Rb2Li2CaZnSe4 [C222], +2.25% shear strain between [010] and [001]; r2SCAN (remark: without LO-TO splitting); highest zone-center phonon: 400 cm⁻¹
GaPTi2 [Cmcm, No. 63]; r2SCAN; density: 5.108 g/cm³; mean distance to the nearest neighbour: 2.417 Å; lattice constant a: 3.631 Å; lattice constant b: 19.38 Å; lattice constant c: 3.631 Å; mean distance from the Ti site to its first shell of neighbours: 2.603 Å
Fe7MnN2 [I4/mmm, No. 139]; r2SCAN; formation energy: -0.09 eV per atom
Al3Si3Y2 [Pmmm, No. 47]; MACE-MPA-0 (machine-learned potential); volume: 18.4 Å³ per atom
S5TeZn6 [P3m1, No. 156]; Stillinger-Weber (force field); bulk modulus: 105 GPa
wurtzite BeO [P63mc], +1% biaxial strain in the (10-10) plane; LDA (VWN); calculated band gap: 7.40 eV; vs lab value: unstrained BeO (wurtzite, P63mc): band gap = 10.6 eV
MoO6Zn3 [R3, No. 146], biaxially strained by +1% in the (0001) plane; r2SCAN; calculated band gap: 2.12 eV
AsLiNa2Se4 [I-4, No. 82]; LDA; volume: 24.3 Å³ per atom
BaCl3S3Sr2Tl3 [Cm, No. 8], biaxially strained by +1% in the (001) plane; optPBE-vdW; calculated smallest direct gap: 2.622 eV
Ga3Mg [Pm-3m, No. 221]; MN12-SX; calculated band gap: 0.00 eV
CrB-type yttrium monosilicide [Cmcm, No. 63], uniaxial strain ∥ [010]: -1.5%; WC; volume: 20.9 Å³ per atom
chalcopyrite CuBSe2 [I-42d], -3% biaxial strain in the (100) plane; PET-OMat-S (machine-learned potential) (remark: without LO-TO splitting); highest zone-center phonon: 590 cm⁻¹
Ir4Co [R-3m]; r2SCAN-L; density of states within about 0.2 eV of the Fermi level: 1.014 states/eV per atom; spin polarisation near the Fermi level: -12.45 %; largest spin moment on one atom: 1.659 μB
Cu5La [F-43m, No. 216]; SOGGA; lowest optical phonon at the zone centre (negative if imaginary): 93.12 cm⁻¹
BiCs2Mg2Sb [P4mm, No. 99]; RS-DDH; calculated smallest direct gap: 1.365 eV
CaTiF6 [Fm-3m], +1% uniaxial strain along [110]; PBEsol; lowest optical phonon at the zone centre (negative if imaginary): 21.31 cm⁻¹; mean electronic relative permittivity: 2.153; long-wavelength refractive index (mean over directions): 1.467
CaHfO3 (calcium hafnate) [R3c, No. 161]; PBEsol0; calculated band gap: 7.14 eV
Co2MnSn [Fm-3m, No. 225], biaxially strained by +1.5% in the (001) plane; HSE06; calculated band gap: 0.00 eV
BeCdMg2S4 [R3m, No. 160]; r2SCAN; electron effective mass: 0.37 electron masses
CoNb2Ni3 [R-3m, No. 166], at a pressure of 5 GPa; HSE06; density of states within about 0.2 eV of the Fermi level: 1.014 states/eV per atom
ordered GaTe0.25Se0.25S0.5 [Cm, No. 8], biaxially strained by -1% in the (100) plane; LDA; energy relative to the unstrained cell: 1.889 meV/atom; mean in-plane stress, positive in tension: -1.210 GPa
CdHgTl2Cl2 [P-4m2]; r2SCAN+SOC (remark: doubtful: it includes the strain energy of another functional's geometry); energy of mixing from HgTlCl and CdTlCl in the P4/nmm structure: -10.44 meV/atom
Hf2TiS2Se4 [P-3m1]; r2SCAN+D3(BJ); formation energy: -1.52 eV per atom
MgTiF6 (magnesium hexafluorotitanate) [Fm-3m, No. 225]; HSE06; density: 2.714 g/cm³; mean distance to the nearest neighbour: 1.880 Å; lattice constant a: 7.695 Å; mean distance from the Ti site to its 6 nearest neighbours: 1.865 Å